When Na2CaOF2 (space group P4/mmm, tetragonal) (-0.5% axial strain in the [001] direction) is calculated with HSE06@PBE, the calculated min. direct gap is 3.759 eV. We ran SevenNet-0 (machine-learned potential) on Pd4GeSi3 (space group P2_1/m, monoclinic) and found that its bulk modulus B_0 is 129 GPa. When Hf4Ti3N7 (space group C2/m, monoclinic) (+2% axial strain in the [010] direction) is calculated with r2SCAN, the V/N is 11 Å³ per atom. When LiSc2Ga2 (space group P4/mbm, tetragonal) (+2.4% (100) biaxial strain) is calculated with r2SCAN, the strain energy per atom is 7.836 meV/atom and the half-trace of the in-plane stress tensor (compression negative) is 2.617 GPa. When KLiTa2O6 (space group R3, rhombohedral) is calculated with PBE, the unit-cell edge length a is 5.619 Å, the cell parameter along the c axis is 14.06 Å, the ρ is 6.532 g/cc, the mean nearest-neighbour (NN) spacing is 2.014 Å, the smallest first-neighbour distance of oxygen is 1.901 Å and the largest O–ligand distance in the first coordination shell is 2.127 Å. We ran HSEsol on a two-dimensional (2D) nanosheet of Sn3V2O8 (in-plane strain: +1.2%, biaxial) and found that its calculated electronic band gap is 3.1 eV. We ran PET-OMAD-S (machine-learned potential) on HfWC2 (space group P4/mmm) and found that its V/N is 11 Å³ per atom. We ran PET-OMat-S (machine-learned potential) on TiWMoC2 (space group R3m, rhombohedral) and found that its bulk modulus B_0 is 232 GPa. When AuScAg2 (space group Fm-3m, cubic) (using the AuScZn2 cell parameters) is calculated with PBE, the min. optical phonon freq. at Γ (imag. as negative) is 137.1 cm^-1. We ran r2SCAN on Sc3InN4 (space group C2/m, monoclinic) and found that its V/N is 12 Å³ per atom. We ran HSE06 on a two-dimensional (2D) nanosheet of WMoS3Se and found that its calculated electronic band gap is 2.2 eV. When Sn2CSi2 (space group R3m, rhombohedral) is calculated with r2SCAN, the E_form is 0.7 eV atom⁻¹. We ran PET-MAD-S 1.6 (machine-learned potential) on Al6MoO12 (space group R-3) and found that its V/N is 9 Å³ per atom. When ScPb2BiO6 (space group Amm2, orthorhombic) is calculated with PBEsol, the calculated electronic band gap is 0.0 eV. We ran PW91 on Mg4CdZnAs4 (space group Pm, monoclinic) and found that its harmonic mean of the directional hole effective masses is 0.329 mₑ. When a sheet of MgH2O2 is calculated with PBEsol+U, the electron affinity (EA) is 1.1 eV. When InGaTe2 (space group R3m, rhombohedral) is calculated with SevenNet-l3i5+D3(BJ) (machine-learned potential), the min. optical phonon freq. at Γ (imag. as negative) is 30.71 cm^-1. When Cd4Se3Te (space group P3m1, trigonal) is calculated with r2SCAN, the V/N is 30 Å³ per atom. As measured, NiMnSb (F-43m) has a volume of 17.35 Å³/atom (diffraction). We ran r2SCAN on half-Heusler NiMnSb (space group F-43m, cubic) and found that its V/N is 17 Å³ per atom. When MoSiC2 (space group P6_3mc, hexagonal) (-1% (0001) biaxial strain) is calculated with PW91, the density of electronic states g(E) within roughly 0.2 eV on either side of the Fermi level is 0.379 states/eV per atom, the strain energy per atom is 3.459 meV/atom and the half-trace of the in-plane stress tensor (compression negative) is -4.624 GPa. We ran WC on BaSrHfZrO6 (space group F-43m, cubic) and found that its calculated min. direct gap is 3.354 eV. When Li8SnO6 (space group R-3) (+2% biaxial strain in the (10-10) plane) is calculated with HSE06@PBE, the calculated electronic band gap is 5.5 eV. We ran PET-MAD-S 1.6 (machine-learned potential) on Mg2TiSnO6 (space group R3, rhombohedral) (-3.6% (10-10) biaxial strain) and found that its V/N is 10 Å³ per atom. We ran PBE on Mn6Ni16Ge7 (space group Fm-3m, cubic) and found that its V/N is 13 Å³ per atom. When LaY4N5 (space group R-3m, rhombohedral) (+2% (0001) biaxial strain) is calculated with PBE, the strain perpendicular to the (0001) plane is -1.024 %. When Mg3CdS4 (space group P-43m, cubic) (-4.5% (111) biaxial strain, out-of-plane dimension fixed) is calculated with LDA, the calculated electronic band gap is 2.7 eV. We ran GFN1-xTB (tight binding) on Ga3AlN4 (space group P3m1, trigonal) (+1% (10-10) biaxial strain) and found that its strain energy per atom is 1.569 meV/atom and its half-trace of the in-plane stress tensor (compression negative) is 1.911 GPa. When Ba2LaNbO6 (space group C2/m, monoclinic) (-1.5% (010) biaxial strain) is calculated with r2SCAN, the calculated min. direct gap is 3.744 eV. We ran PBEsol on LuBiAl2O6 (space group P4/mmm, tetragonal) (using the LaBiAl2O6 cell parameters) and found that its electron effective mass is 0.41 mₑ. When GeSi2O6 (space group C2) (+2% uniaxial strain along [001], other dimensions held) is calculated with PBEsol, the electron effective mass is 0.53 mₑ. We ran PBEsol on Si2GeN4 (space group P21/m) (+2% uniaxial strain along [010], other dimensions held) (remark: without LO-TO splitting) and found that its highest optical phonon frequency at Γ is 989 cm^-1. We ran HSEsol on La2Cl3I3 (space group Amm2, orthorhombic) (+0.75% axial strain in the [100] direction) and found that its calculated min. direct gap is 2.729 eV.